Simulation summary

Formula & Symmetry & Functional & Volume per atom [Å3/atom] & lab value \\
\hline
VMn$_2$O$_4$ & P$\bar{1}$ & r2SCAN meta-GGA & 11 & - \\
MnP-type molybdenum monoarsenide & - & r2SCAN meta-GGA & 16 & - \\
Au$_2$SrO$_4$ & I4$_1$/a & DFT (PBE) & 15 & volume = 13.88 Å³/atom (diffraction) \\
α-germanium monoselenide & Pnma & rev-vdW-DF2 & 23 & volume = 22.91 Å³/atom (diffraction) \\
NaMnCl3 & R-3 & r²SCAN+U+rVV10 & 23 & volume = 23.36 Å³/atom (diffraction) \\
K$_3$SbSe$_4$ (potassium tetraselenoantimonate) & Cmc2$_1$ & DFT (PBE) & 34 & K3SbSe4 (R3c): volume = 31.74 Å³/atom (diffraction) \\
SnClF (stannous chlorofluoride) & Pnma & r²SCAN+rVV10 & 21 & volume = 22.59 Å³/atom (diffraction) \\
YScH4Cl2 & Pm & r²SCAN+rVV10 & 13 & - \\
CaIrGe3 & I4mm & r2SCAN meta-GGA & 19 & - \\
BiNa$_6$H$_2$Br & P4/mmm & r²SCAN+rVV10 & 22 & - \\
Ti$_2$SF & P6$_3$/mmc & DFT (PBE) & 14 & - \\
PtIn4 & I41/amd & r2SCAN meta-GGA & 24 & - \\
AgAsP$_3$Br & P2$_1$ & r2SCAN meta-GGA & 24 & - \\
Ce2Pt3Ge5 & Ibam & r2SCAN meta-GGA & 19 & - \\
CsRbTc2Cl6 & Fm-3m & HSE06 hybrid DFT & 29 & - \\
NaCl$_3$ (sodium trichloride) & R$\bar{3}$m & r2SCAN meta-GGA & 29 & - \\
Hf$_2$Ba$_2$O$_5$Cl$_2$ & I4/mmm & optB86b-vdW & 19 & - \\
LaGeSb & Cmcm & r2SCAN meta-GGA & 27 & - \\
Bi$_2$Ba$_3$Te$_2$S$_4$ & R$\bar{3}$m & r²SCAN+rVV10 & 32 & - \\
KCa7 & Im-3m & r2SCAN meta-GGA & 46 & - \\
CrMnF$_5$ & C2/c & r2SCAN meta-GGA & 13 & volume = 13.26 Å³/atom (diffraction) \\
UCsO$_3$Cl & P2$_1$/m & r2SCAN meta-GGA & 23 & volume = 22.59 Å³/atom (296 K, diffraction) \\
Be$_2$BaN$_2$ & I4/mcm & r²SCANh & 13 & - \\
Zn$_5$Mg$_4$Gd$_{10}$ & I4/m & r2SCAN meta-GGA & 26 & - \\
Nb$_2$Br$_5$Cl$_3$ & Cc & r²SCAN+D4 & 28 & - \\
Ta$_2$BaSe$_4$ & Pmm2 & r²SCAN+rVV10 & 25 & - \\
ZnCdMg$_4$N$_4$ & Cmmm & r2SCAN meta-GGA & 17 & - \\
MoO(OH)2·H2O & Pc & r²SCAN+U+rVV10 & 8 & - \\
AcICl$_3$ & P2$_1$/m & r²SCAN+rVV10 & 32 & - \\
Y$_2$CI & P$\bar{3}$m1 & r²SCAN+rVV10 & 25 & - \\
VCaO$_3$ & P4mm & r²SCAN+U+rVV10 & 11 & - \\
TcMnBr$_6$ & P$\bar{3}$1m & r²SCAN+U & 32 & - \\